[WC] cubic GeSe: V/N = 22 Å³ per atom [experimental value: GeSe (Pnma): volume 22.91 Å³/atom (diffraction)]
[r2SCAN] CPb9 (I-4): V/N = 32 Å³ per atom